We ran SevenNet-0 (machine-learned potential) on TlReS4 in I41/amd (remark: doubtful: it relaxed to a cell whose proportions differ from the given one's by over 8%) and found that its lowest Γ-point phonon frequency excluding acoustic modes (imaginary reported as negative) is -76.66 cm^-1.
When LaNaO6Zr2 in No. 121 is calculated with HSE06@PBE, the calculated min. direct gap is 5.717 eV.
When trigonal Se is calculated with PBE, the lowest Γ-point phonon frequency excluding acoustic modes (imaginary reported as negative) is 86.85 cm^-1.
When HfMo2ReS8 in No. 156 (-3% uniaxial strain along [0001]) is calculated with PBE+D3(BJ), the average transverse strain is 0.161 %.
When HgZnSSe in P3m1 is calculated with HSE06@PBE, the calculated bandgap is 1.3 eV.
We ran r2SCAN on Cu2GaO8Sc3 in No. 166 (+1.5% biaxial strain in the (11-20) plane) (remark: doubtful: the cells may differ in a second way, such as a distortion that only some of them made, so their differences needn't come from the stated change) and found that its volume per atom is 11 Å3/atom.
We ran r2SCAN on AlB2-type B2Y and found that its volume per atom is 12 Å3/atom. In experiments on B2Y (P6/mmm), the volume is 12.12 Å³/atom (diffraction).
When InMnNiPt in No. 216 is calculated with PBE, the magnetization M is 1.1 μB per atom.
When In2S3 in No. 167 (+2% biaxial strain in the (10-10) plane, other dimensions held) is calculated with rev-vdW-DF2, the energy difference ΔE with respect to the unstrained lattice is 8.410 meV per atom and the average of the two in-plane principal stresses (tension taken as positive) is 2.799 GPa.
We ran PBE on Nb2Ru5Ta2Ti in No. 123 (+3% biaxial strain in the (001) plane) and found that its volume per atom is 16 Å3/atom.
When YSc2InN4 in I4/mmm is calculated with LAK (remark: doubtful: it includes the strain energy of another functional's geometry), the formation enthalpy is -1.4 eV/atom.
We ran PET-MAD-S 1.6 (machine-learned potential) on IrRh in No. 47 and found that its volume per atom is 14 Å3/atom.
We ran PBEsol on MnSi2V in No. 4 (-1.2% uniaxial strain along [010]) and found that its magnetization M is 0.2 μB per atom.
When a two-dimensional crystal of HfS3 is calculated with PBE, the calculated bandgap is 1.2 eV.
We ran PBEsol on C3Ge3Si4Sn2 in No. 8 (+2.4% biaxial strain in the (010) plane) and found that its average DOS within approximately ±0.4 eV of the Fermi level is 0.264 states/eV per atom, its energy difference ΔE with respect to the unstrained lattice is 10.81 meV per atom and its average of the two in-plane principal stresses (tension taken as positive) is 3.029 GPa.
We ran PBEsol on GeP2Si in No. 8 and found that its volume per atom is 17 Å3/atom.